Computed values

With DFT (PBE), we obtain for Tb$_2$Ni$_7$Si$_3$ (P6/mmm, No. 191) a unit-cell parameter a of 5.124 Å and a lattice parameter c of 14.70 Å. With GW (G0W0 from PBE), we obtain for Al2SeS (P3m1) a theoretical band-gap energy of 2.22 eV. With SevenNet-l3i5+D3(BJ) (machine-learned potential), we obtain for HfSSe (P2$_1$/m, No. 11) (ε_[001] = -1.6%, uniaxial) (remark: without LO-TO splitting) a maximum zone-center phonon frequency (no LO-TO splitting) of 316 cm-1. Calculations on Zn$_8$S$_2$Se$_3$Te$_3$ (Pm, No. 6) with DFT (PBEsol) yield an effective mass of electrons of 0.12 mₑ. Calculations on Pt$_2$MnGa (Fm$\bar{3}$m, No. 225) with DFT (r2SCAN) yield a magnetic moment per atom of 1.11 μB/atom. With DFT (PBEsol), we obtain for Ti2TaVS8 (Cmm2) (remark: doubtful) a maximum atom-resolved spin moment of 0.893 μ_B. Calculations on CrNbCSi (R3m) (-2.4% biaxial strain in the (0001) plane) with vdW-DF-cx yield a magnetic moment per atom of 0.04 μB/atom. With GW (G0W0 from LDA), we obtain for YAlN2 (P4/mmm) a theoretical direct gap E$_g$,dir of 0.707 eV. With DFT (PBEsol), we obtain for LiMgAuSn (F-43m) a formation energy from the elements of -0.45 eV per atom. Calculations on CuAu-I Ga$_{0.5}$Al$_{0.5}$As with DFT (LDA) yield a formation energy from the elements of -0.41 eV per atom. Calculations on Sr$_2$ZrRuO$_6$ (P4/mmm, No. 123) (pressurized to 8 GPa) with DFT (PBE) yield an atomic volume of 12.9 A^3/atom. With r2SCAN+D3(BJ), we obtain for NbMoS3Se (P3m1) (at 6 GPa) a volumetric change of -8.484 %. With DFT (PBEsol), we obtain for InAlGa2Se6 (Cm) a theoretical direct gap E$_g$,dir of 1.022 eV. Calculations on FeCoSi$_4$ (R$\bar{3}$m, No. 166) with PET-OMat-S (machine-learned potential) yield a bulk modulus of 131 GPa. Calculations on Ag$_2$CaO$_2$ (C2/c, No. 15) with HSE06@PBE yield a theoretical direct gap E$_g$,dir of 2.442 eV. With MACE-MPA-0 (machine-learned potential), we obtain for O2-LiCoO2 (P63mc) an atomic volume of 8.5 A^3/atom. Experimentally, LiCoO2 (R-3m) has a volume of 8.06 Å³/atom (diffraction). With DFT (PBE), we obtain for Ta$_2$HfSnS$_4$ (P$\bar{6}$m2, No. 187) (remark: doubtful: it includes the strain energy of another functional's geometry) a formation energy from the elements of -0.81 eV per atom. With DFT (PBEsol), we obtain for Sc2GaAlO6 (Cm) (+1.2% biaxial strain in the (100) plane) an effective mass of electrons of 0.46 mₑ. With DFT (PBE), we obtain for ordered ZnS$_{0.5}$Se$_{0.5}$ (P3m1, No. 156) (ε$_{biax}$ = +3% in the (0001) plane) (remark: without LO-TO splitting) a maximum zone-center phonon frequency (no LO-TO splitting) of 280 cm-1. With DFT (r2SCAN), we obtain for ordered CoGe$_{0.25}$Si$_{0.75}$ (R3, No. 146) (pressurized to 6 GPa) a volumetric change of -2.429 %. With DFT (PBE), we obtain for wurtzite AlN (+2% strain along the [0001] axis, no transverse cell relaxation) a theoretical band-gap energy of 3.97 eV. In experiments on unstrained AlN (hexagonal, P63mc), the band gap is 5.9 eV (293 K). Calculations on PtPd$_3$Si$_4$ (Pm, No. 6) (ε$_{biax}$ = +1.2% in the (010) plane) with PET-MAD-S 1.6 (machine-learned potential) yield an atomic volume of 14.9 A^3/atom. Calculations on CaMnSiO$_5$ (C2/c, No. 15) with PBE+U yield a unit-cell parameter a of 6.577 Å, a b of 8.668 Å, a lattice parameter c of 6.998 Å and a conventional unit cell angle β of 114.7 degrees. With DFT (PBE), we obtain for SrRh$_2$P$_2$ (I4/mmm, No. 139) an electronic DOS in a window of about ±0.2 eV centered on the Fermi energy of 0.650 states/eV per atom, a direction-averaged ω$_p$ of 4.209 eV, an ω$_p$ (basal plane) of 4.293 eV, a c-axis unscreened plasma energy of 4.036 eV, a directionally averaged resistivity–mean free path product of 13.81 10⁻¹⁶ Ω m² and an in-plane ρ$_0$ × λ (⊥ c) of 12.79 10⁻¹⁶ Ω m².